Calculated properties

Calculations on Mn3Co3AsP2 (space group P-62m) (+4.5% shear strain between [1-100] and [11-20]) with DFT (r2SCAN) yield a density of states at the Fermi level of 0.386 states/eV per atom, a spin polarisation near the Fermi level of -39.37 % and a largest spin moment on one atom of 3.359 μB. With WC, we obtain for MnAu2 (space group I4/mmm) a net magnetic moment of 1.3 μB/atom. When MnAu2 (I4/mmm) is measured, the saturation moment per atom is 1.16 μB (tetragonal, in a saturating field, field-induced ferromagnetic state, extrapolated to infinite field and 0 K, magnetization). Calculations on NiSi2 (space group Fm-3m) with DFT (PBE) yield a density of states within about 0.2 eV of the Fermi level of 0.304 states/eV per atom and a mean Fermi velocity of 6.916 10⁵ m/s. With HSE06@PBE, we obtain for CdBe3F8 (space group C2/m) a calculated band gap of 7.7 eV. Calculations on Mn2Sb2O5 (space group P-3m1) with MS2 yield a largest spin moment on one atom of 4.488 μB. Calculations on SiWO4 (space group Cmmm) with DFT (LDA) yield a volume of 9 Å³/atom. With r²SCAN+D3(BJ), we obtain for CdSiN2 (space group P-6m2) (on the lattice of ZnSiN2) a mean distance to the nearest neighbour of 1.802 Å and a mean distance from the Cd site to its 3 nearest neighbours of 1.802 Å. Calculations on fcc copper with WC (remark: doubtful) yield a bulk modulus of 176 GPa. When it is measured, the bulk modulus is 140 GPa (fcc). Calculations on Ba2ZrTiO6 (space group P4/mmm) (initial symmetry P4/mmm) with MACE-MPA-0 (machine-learned potential) yield a volume of 14 Å³/atom. Calculations on GeSi4C5 (space group I-4) (same cell size and shape as SnSi4C5) with DFT (PBEsol) yield a static dielectric constant of 11. Calculations on CdBrI (space group P-4m2) (same cell size and shape as HgBrI) with PBE+D3(BJ) yield a calculated smallest direct gap of 1.840 eV. Calculations on AgAuReCl6 (space group R3) with rev-vdW-DF2 yield a volume of 23 Å³/atom. Calculations on Pb2SeTe (space group R-3m) (under biaxial strain of +1% in the (0001) plane) with DFT (r2SCAN) (remark: without LO-TO splitting) yield a highest zone-center phonon frequency of 122 cm-1. Calculations on NiPt3Ge2Si2 (space group Pm) with MACE-MPA-0 (machine-learned potential) yield a lowest optical phonon at the zone centre (negative if imaginary) of 49.51 cm⁻¹. Calculations on FeAu7 (space group I4/mmm) (ε_[110] = -1%, uniaxial) with DFT (PBEsol) yield a volume of 17 Å³/atom. Calculations on Bi2Sb2SeTe5 (space group R3m) with optB88-vdW (remark: doubtful: it includes the strain energy of another functional's geometry) yield a formation energy of -0.2 eV/atom. Calculations on YTaO4 (space group P-4m2) with DFT (LDA) yield a formation energy of -3.5 eV/atom. As measured, YTaO4 (M' monoclinic, P2/c) has a formation enthalpy of -2067 kJ/mol (powder, 298 K, oxide melt solution calorimetry with literature oxide enthalpies). Calculations on rutile magnesium fluoride (space group P4_2/mnm) ((001) plane strained biaxially by -3.6%, remaining dimensions unchanged) with DFT (PBE) yield a calculated band gap of 7.5 eV. Experimentally, unstrained MgF2 (P42/mnm) has a band gap of 12.4 eV (reflectance). Calculations on SiH (space group P-3m1) ((0001) plane strained biaxially by -3%, remaining dimensions unchanged) with rev-vdW-DF2 (remark: doubtful) yield a hole mass (harmonic mean over directions) of 0.295 m_e. Calculations on NbMoSe3S (space group P3m1) (+3% biaxial strain in the (0001) plane) with DFT (LDA) yield a density of states at the Fermi level of 0.529 states/eV per atom. With DFT (PBEsol), we obtain for MnCu7As4 (space group Amm2) (remark: doubtful: it includes the strain energy of another functional's geometry) a formation energy of 0.0 eV/atom. Calculations on wurtzite indium nitride (ε = +2.4% along [0001], all other strain components zero) with WC yield a calculated band gap of 0.0 eV. In experiments on unstrained InN (P63mc), the band gap is 0.7 eV (approximate). Calculations on wurtzite gallium antimonide (space group P6_3mc) with DFT (LDA) (remark: doubtful: the gap is so narrow that the bands may be crossed or inverted) yield a calculated band gap of 0.1 eV. Measurements on GaSb (P63mc) find a band gap of 0.84 eV (nanostructure, monochromated valence EELS onset). With DFT (r2SCAN), we obtain for Hf2Ti3N5 (space group C2/m) a volume of 10 Å³/atom. With DFT (PBEsol), we obtain for chalcopyrite lithium gallium telluride (remark: doubtful) a mean electron effective mass of 0.50 m_e. With DFT (PBE), we obtain for WMo2CrN4 (space group P-3m1) a volume of 10 Å³/atom. Calculations on a sheet of PtSe2 (+1.2% uniaxial strain in its plane, at right angles to a shortest lattice vector) with DFT (PBE) yield an energy relative to the unstrained cell of 1.079 meV/atom and a uniaxial stress, positive in tension of 0.794 N/m. Calculations on wurtzite magnesium telluride ((10-10) plane strained biaxially by +3%, remaining dimensions unchanged) with DFT (PBEsol) yield a hole mass (harmonic mean over directions) of 0.482 m_e. Calculations on Mn3CoB4 (space group Pm) with DFT (r2SCAN) (remark: doubtful: it includes the strain energy of another functional's geometry) yield a formation energy of -0.4 eV/atom. Calculations on Ta2VC3 (space group Immm) (+1.5% biaxial strain in the (100) plane, other dimensions held) with RPBE yield a density of states within about 0.2 eV of the Fermi level of 0.431 states/eV per atom. With DFT (PBEsol), we obtain for a sheet of ThTe2I2 (remark: without LO-TO splitting) a highest zone-center phonon frequency of 205 cm-1. With HSE06@PBE, we obtain for GaAlAsSb (space group R3m) (ε = +1.5% along [0001], all other strain components zero) a calculated band gap of 0.9 eV.